Simulation summary

In the lab, undoped In0.5Ga0.5P (CuPt-ordered, R3m) shows a band gap of 1.85 eV (298 K, ordered alloy, smallest gap observed). With DFT (PBEsol), we obtain for a neutral V_P center (next to 1 Ga and 3 In) in CuPt-type In0.5Ga0.5P (28 atoms per supercell) a theoretical largest Eg near the Fermi energy of 1.225 eV and a theoretical ε(lowest unoccupied) − ε(highest occupied) of 0.000 eV.
With HSE06 hybrid DFT, we obtain for SnSi6C7 (R3m) a theoretical largest Eg near the Fermi energy of 1.488 eV and a theoretical ε(lowest unoccupied) − ε(highest occupied) of 1.488 eV.
Calculations on a neutral Sn vacancy (next to 5 S and 1 Se) in Sn2S3Se (Imm2) (24-atom cell) with HSE06@PBE yield a theoretical largest Eg near the Fermi energy of 0.775 eV and a theoretical ε(lowest unoccupied) − ε(highest occupied) of 0.775 eV.
With HSE06 hybrid DFT, we obtain for a Fe_Co center in Ba2CoO4 (Pnma) (substituted fraction x = 1/4) (remark: not the ground state) a theoretical largest Eg near the Fermi energy of 2.205 eV, a theoretical ε(lowest unoccupied) − ε(highest occupied) of 2.205 eV, a total magnetization of the cell of 19 μB and a maximum atom-resolved spin moment of 3.037 μB.
Experiment gives In0.8Al0.2P (P63mc) a band gap of 1.8 eV (nanostructure, 300 K, broad cathodoluminescence peak assigned to the shell). Calculations on ordered In0.8Al0.2P (Cm) with optB88-vdW yield a theoretical largest Eg near the Fermi energy of 0.831 eV and a theoretical ε(lowest unoccupied) − ε(highest occupied) of 0.831 eV.
When GeSb4Te7 (amorphous) is measured, the optical gap is 0.5 eV (film, optical transmission). Calculations on a neutral Te_i center in trigonal GeSb4Te7 (36 atoms per supercell) with DFT (PBE) yield a theoretical largest Eg near the Fermi energy of 0.267 eV and a theoretical ε(lowest unoccupied) − ε(highest occupied) of 0.267 eV.
Calculations on a Ge_P center (next to 3 Al and 1 Ga) in GaAl2PAs2 (Pm) (substituted fraction x = 1/4) with r2SCAN meta-GGA yield a theoretical largest Eg near the Fermi energy of 1.258 eV and a theoretical ε(lowest unoccupied) − ε(highest occupied) of 0.000 eV.
Calculations on a neutral V_Zr center in ordered Hf0.5Zr0.5O2 (Pc) (24 atoms per supercell) with DFT-LDA (remark: doubtful: the moment doesn't fit the electron count, so bands are partly filled on this k-mesh) yield a theoretical largest Eg near the Fermi energy of 3.632 eV and a theoretical ε(lowest unoccupied) − ε(highest occupied) of 0.000 eV.